Computed values

Crystal; Space group; Case; Functional; Remark; Result; lab value
Ba3Nb2O7; I4/mmm; -; HSE06; -; density of states within about 0.4 eV of the Fermi level 0.204 states/eV per atom; -
molybdenum aluminum carbide (Mo3Al2C); P4132, No. 213; niobium replacing molybdenum, 1 out of 12; HSE06; doubtful: the cells may differ in a second way, such as a distortion that only some of them made, so their differences needn't come from the stated change; density of states within about 0.4 eV of the Fermi level 0.437 states/eV per atom; -
cadmium cobalt oxide (CdCo3O4); Pm-3m, No. 221; -; PBEsol; not the ground state; "density of states within about 0.4 eV of the Fermi level 1.218 states/eV per atom; spin polarisation near the Fermi level -80.91 %; shear modulus (Hill average) 18.27 GPa; Young's modulus (Hill average) 53.04 GPa; highest zone-centre vibration of the computed cell 563.7 cm⁻¹; largest spin moment on one atom 2.579 μB"; -
intermetallic ScNi8Au3; R3m, No. 160; neutral scandium-on-gold antisite (next to 3 Au, 12 Ni and 1 Sc), supercell of 36 atoms; PBEsol; doubtful: the average over energy may be far from the value at the Fermi level itself, and can even change the other way; density of states within about 0.4 eV of the Fermi level 1.040 states/eV per atom; -
intermetallic Sc4PdGa3; P4/mmm, No. 123; -; PBEsol; -; density of states within about 0.4 eV of the Fermi level 0.578 states/eV per atom; -
intermetallic TaCo2Al; Fm-3m, No. 225; -; LDA; -; "density of states within about 0.4 eV of the Fermi level 0.767 states/eV per atom; spin polarisation near the Fermi level -5.93 %; largest spin moment on one atom 0.758 μB"; ordered moment 0.75 μB (for Co)
WSnS2Te2; P1, No. 1; -; HISS; -; density of states within about 0.4 eV of the Fermi level 0.166 states/eV per atom; -
intermetallic TiRhPtZn; I-4m2, No. 119; -; HISS; -; density of states within about 0.4 eV of the Fermi level 0.268 states/eV per atom; -
lanthanum nickel nitride (La2NiN2); I4/mmm, No. 139; oxygen replacing nitrogen, 1 out of 10; r²SCAN+rVV10; doubtful: the average over energy may be far from the value at the Fermi level itself, and can even change the other way; density of states within about 0.4 eV of the Fermi level 0.240 states/eV per atom; -
ZrSnS3Se; Cm; -; rVV10; -; density of states within about 0.4 eV of the Fermi level 0.261 states/eV per atom; -
intermetallic TaIrCoAl; P4mm, No. 99; hafnium replacing tantalum, 1 out of 8; r2SCAN; -; density of states within about 0.4 eV of the Fermi level 0.587 states/eV per atom; -
hafnium telluride (Hf3Te2); I4/mmm, No. 139; -; rev-vdW-DF2; -; density of states within about 0.4 eV of the Fermi level 0.605 states/eV per atom; -
intermetallic CoPt3; Pm-3m, No. 221; niobium replacing cobalt, x_Nb = 25%; LDA; -; "density of states within about 0.4 eV of the Fermi level 1.296 states/eV per atom; spin polarisation near the Fermi level -44.75 %; net spin moment of the cell 8.498 μB; largest spin moment on one atom 2.013 μB"; -
Fe6Co; R-3m; neutral Fe vacancy (next to 3 Co and 5 Fe), 28-atom cell; r2SCAN; -; "density of states within about 0.4 eV of the Fermi level 0.621 states/eV per atom; spin polarisation near the Fermi level -49.96 %; net spin moment of the cell 66.64 μB; largest spin moment on one atom 2.734 μB"; -
intermetallic AgCuIn4; Fmmm, No. 69; -; PBEsol; -; density of states within about 0.4 eV of the Fermi level 0.350 states/eV per atom; -
intermetallic MgSn3; I4/mmm, No. 139; -; BEEF-vdW; -; density of states within about 0.4 eV of the Fermi level 0.533 states/eV per atom; -
yttrium rhodium platinum silicide (YRhPtSi2); I-4m2, No. 119; -; HSE12; -; density of states within about 0.4 eV of the Fermi level 0.354 states/eV per atom; -
intermetallic RuCuAl3; I4mm, No. 107; nickel replacing ruthenium, 1 out of 5; PBEsol; -; density of states within about 0.4 eV of the Fermi level 0.328 states/eV per atom; -
intermetallic Ti6Rh7Al16; Fm-3m, No. 225; hafnium replacing titanium, 1 out of 6; r²SCAN-L; -; density of states within about 0.4 eV of the Fermi level 0.554 states/eV per atom; -
L10 NbIr; -; -; r²SCAN+rVV10; -; density of states within about 0.4 eV of the Fermi level 0.801 states/eV per atom; -
Y3Au2Al7; R-3m; -; PBEsol; -; density of states within about 0.4 eV of the Fermi level 0.380 states/eV per atom; -
intermetallic Ag6Zn6Sn; C2/m, No. 12; gallium replacing zinc (site 1 of 2), 1 out of 12; HSE06; -; density of states within about 0.4 eV of the Fermi level 0.218 states/eV per atom; -
intermetallic Ag12Ga3Sn; P4/mmm, No. 123; lead replacing gallium (site 2 of 2), 1 out of 6; MS0; -; density of states within about 0.4 eV of the Fermi level 0.301 states/eV per atom; -
Ta5C2N3; Cm, No. 8; zirconium replacing tantalum (site 5 of 5), 1 out of 15; vdW-DF-cx; -; density of states within about 0.4 eV of the Fermi level 0.475 states/eV per atom; -